Computed values

formula & space group & theory & cell volume per atom [Å^3/atom] & experiment \\
\hline
ordered Hf0.5Ti0.5Nb3 & Cmmm & SOGGA & 17.6 & - \\
InGa3P3Bi & R3m & GGA-PBEsol & 24.1 & - \\
hexagonal zinc telluride & P6_3mc & PET-OMat-S (machine-learned potential) & 29.6 & volume = 27.59 Å³/atom (diffraction) \\
SrCaTe2 & P4/mmm & GGA-PBEsol & 33.8 & - \\
ordered RuAl0.5Ga0.5 & P4/mmm & revTPSS & 13.3 & - \\
La4S2TeSeH4 & C2/m & PET-OMAD-S (machine-learned potential) & 19.0 & - \\
Y4CuAg3Sn2 & Cm & HISS & 23.3 & - \\
ordered Mg0.5Cd0.5Se & R3m & WC & 27.0 & - \\